Computed values

Q: What does DSH give for Al2SeSBr2 (P-1)?
A: The theoretical electronic band gap is 5.61 eV.

Q: What does HSE06 give for LiAuH₂ (R-3m)?
A: The theoretical electronic band gap is 0.91 eV.

Q: What does vdW-DF-C09 give for CaHfNbIr₂ (I-4m2)?
A: The theoretical electronic band gap is 0.00 eV.

Q: What does B3PW91 give for MgCd4SeTe4 (Imm2) (on the lattice of MgZn4SeTe4)?
A: The theoretical electronic band gap is 2.49 eV.

Q: What does HSE06 give for CaMgSi3 (Pmn21)?
A: The theoretical electronic band gap is 0.00 eV.

Task: estimate the r2SCAN result for GdCuOSe (P4/nmm) (under uniaxial strain of +2.25% in the [100] direction, other dimensions fixed).
Answer: theoretical electronic band gap 1.48 eV

Task: estimate the WC result for IrPdZnGa (F-43m).
Answer: theoretical electronic band gap 0.00 eV

Q: What does HSE06 give for hcp Au (P63/mmc) (+1% uniaxial strain along [11-20], other dimensions held)?
A: The theoretical electronic band gap is 0.00 eV.
As measured, unstrained Au (Fm-3m) has a band gap of 0 eV (a metal, no gap).

Q: What does TASK give for Ca3PbF8 (Pm-3m)?
A: The theoretical electronic band gap is 7.29 eV.

Task: estimate the vdW-DF3-opt2 result for BaS (R3m) (at the lattice parameters of SrS).
Answer: theoretical electronic band gap 1.90 eV
Experiment gives unstrained BaS (Fm-3m) a band gap of 3.88 eV.

Q: What does LDA give for ordered W₀.₅Mo₀.₅Pt (I4/mmm) (at the lattice parameters of WMoRh₂)?
A: The theoretical electronic band gap is 0.00 eV.

Task: estimate the WC result for BaC₂N₂S₂ (C2/c).
Answer: theoretical electronic band gap 3.90 eV

Task: estimate the PBEsol result for Cs2AgRhCl6 (Fm-3m) (on the lattice of Cs2KRhCl6).
Answer: theoretical electronic band gap 0.38 eV

Task: estimate the LAK result for Al₆N₅P (P31m) (biaxial ε_∥ = +2.4%, (0001) plane).
Answer: theoretical electronic band gap 3.86 eV

Q: What does rev-vdW-DF2 give for Zn3Y6Al2In (Immm)?
A: The theoretical electronic band gap is 0.00 eV.

Q: What does PBE0-1/3 give for CuInTe₂ (I-42d)?
A: The theoretical electronic band gap is 2.06 eV.
As measured, CuInTe2 (I-42d) has a band gap of 0.95 eV.